Cs2AsPS6 (space group Imm2, No. 44) by WC -> volume 28.3 Å^3/atom
BiSb2GaSe6 (space group Cm) by rVV10 -> volume 28.3 Å^3/atom
K2Sb2STeSe2 (space group P1, No. 1) by DFT-HSE06 -> volume 35.1 Å^3/atom
CuNiO2 (space group C2/m, No. 12) by DFT-r2SCAN -> volume 10.3 Å^3/atom
bcc Ta by r²SCAN+SOC -> volume 18.0 Å^3/atom [measured: volume = 18.01 Å³/atom (diffraction)]
PtIrCu2Al6 (space group Cm, No. 8) by DFT-HSE06 -> volume 15.3 Å^3/atom
CrPt5 (space group Cmmm, No. 65) by PET-OMat-S (machine-learned potential) -> volume 15.1 Å^3/atom
MgZr2N (space group R3m, No. 160) by r²SCAN+rVV10 -> volume 18.0 Å^3/atom
BaZnIn3 (space group I4mm, No. 107) by DFT-r2SCAN -> volume 27.4 Å^3/atom
Mn2FeCo (space group I-4m2, No. 119) by DFT-PBEsol (remark: doubtful) -> volume 10.4 Å^3/atom
BaTl2Mo2O8 (space group R-3m, No. 166) by DFT-HSE06 -> volume 18.6 Å^3/atom
Mn2IrO4 (space group Cmmm, No. 65) by DFT-r2SCAN -> volume 11.3 Å^3/atom
Pd3TeS2 (space group R32, No. 155) by DFT-r2SCAN -> volume 18.2 Å^3/atom
Ge2HfTiO6 (space group R3m, No. 160) by DFT-r2SCAN -> volume 13.1 Å^3/atom
Zr4ZnInC2 (space group P-6m2, No. 187) by PET-OMat-S (machine-learned potential) -> volume 17.8 Å^3/atom
Pb3SnSe4 (space group I4/mmm, No. 139) by DFT-r2SCAN -> volume 29.0 Å^3/atom